Relaxed structures from a DFT study of Cd on Ca's site in CaF2 (Fm-3m)

They can include metastable forms and reference structures, such as a clean host or a free molecule. Learned potentials proposed many of the starting structures, and made any amorphous part.

A periodic cell (Ca19CdF40, charge -4, net moment 2 μB), relaxed in DD-RSH-CAM with forces of up to 0.10 eV/Å left:
60
Lattice="-2.7192 5.4383 8.1575 8.1575 5.4383 2.7192 -8.1575 5.4383 -2.7192" pbc="T T T"
F -4.184 6.883 -1.33
F -6.714 6.988 -1.18
Ca -2.705 2.789 -0.008
Ca -5.481 5.524 0.008
F -1.982 6.275 0.049
Ca -2.92 8.286 -0.007
F -4.05 4.233 1.347
F -4.284 6.928 1.321
F -4.129 9.713 1.345
F -1.354 4.078 1.367
F 1.387 4.077 1.378
F 4.032 4.268 1.371
F -6.866 6.939 1.48
F 0.074 6.261 2.023
F -2.06 8.07 2.068
F 2.078 8.062 2.083
Ca -2.512 5.793 2.493
Ca 2.508 5.788 2.54
Ca 0.008 2.789 2.73
Ca -5.41 8.332 2.726
Ca -2.693 10.95 2.66
Ca 0.012 8.282 2.949
F -1.336 4.263 4.016
F 3.978 6.94 3.984
F -3.953 6.954 3.959
F -1.353 12.313 3.957
F 1.37 4.234 4.078
F -6.537 6.917 4.13
F 6.638 6.989 4.15
F -6.69 9.711 4.109
F -4.044 9.685 4.098
F -1.331 9.701 4.149
F -1.316 6.875 4.214
F 1.36 9.713 4.163
F 1.336 6.928 4.32
Ca -2.682 13.726 5.218
Ca -2.682 8.227 5.435
Ca 2.746 8.335 5.444
Ca 0.021 5.508 5.513
Ca -5.18 11.24 5.629
Ca -0.156 11.229 5.672
F -4.769 13.532 6.059
F -0.599 13.507 6.094
F -2.758 11.717 6.158
F 4.155 6.936 6.567
F -4.121 6.988 6.618
F -1.153 6.993 6.736
F 4.132 9.725 6.718
F -4.063 9.517 6.787
F -1.321 9.52 6.795
F -6.71 9.704 6.799
F 1.376 9.664 6.819
F 1.506 6.936 6.9
F -0.686 11.703 8.106
Ca 0.032 8.226 8.178
Ca -2.696 10.747 8.163
Ca 2.81 10.935 8.171
Ca 0.249 13.721 8.171
Cd -2.689 15.537 8.164
F 1.512 12.319 9.501
